Simulation summary

## MgTe (space group Pm-3n), compare: structure
DFT (LDA) results
V0 (LDA): 40.15 Å^3/atom
LDA-calculated formation enthalpy ΔHf at 0 K: -0.729 eV atom⁻¹
experiment: MgTe (P63mc): volume = 33.00 Å³/atom (diffraction); MgTe (phase not stated): formation enthalpy = -209.3 kJ/mol (298.15 K)

## CoIr4Mn3 (space group P63/mmc)
DFT (r2SCAN) results
volume: 14 Å^3/atom

## O13Ti8 (space group R-3)
spin-polarised G0W0@HSE06 (with PBEsol+U's spin-orbit coupling added) results
splitting between majority- and minority-spin CBMs (HSE06-based G0W0, SOC included): 0.00 eV
Eg (HSE06+G0W0+SOC): 2.02 eV
HSE06+G0W0+SOC energy of the lowest empty d level relative to the conduction band minimum: 0.00 eV

## Te7Ti3 (space group P21/m)
r2SCAN+rVV10 results
total magnetic moment per atom: 0.0 Bohr magnetons per atom

## AgLaO4Ru (space group P4/mmm)
DFT (r2SCAN) results
formation energy: -1.7 eV atom⁻¹

## Ba2CoN (space group I4/mcm)
DFT-PBEsol results
compression modulus: 51 GPa

## Co3Zr (space group R-3m)
r2SCAN with spin-orbit coupling in second variation results
orbital magnetic moment of the most magnetic atom (r2SCAN): 0.097 μB

## Co5Ge3Ni (space group Pnma), double counting: fixed, bands: pbesol, kelvin: 600
PBEsol+DMFT at 600 K with a fixed double counting results
magnetic-ion contribution to the states at the poorer edge of the DMFT gap (0 if there is no gap or a wide band sets it): 0.00 %

## Ge2SiO6 (space group P-421m)
DFT (r2SCAN) results
formation energy: -2.2 eV atom⁻¹

## Ir6In2B (space group Fm-3m)
DFT (r2SCAN) results
formation energy: -0.1 eV atom⁻¹

## Ba2OTe (space group Cmcm)
DFT (r2SCAN) results
total magnetic moment per atom: 0.0 Bohr magnetons per atom

## Y2In3N5 (space group R3m)
DFT (r2SCAN) results
volume: 17 Å^3/atom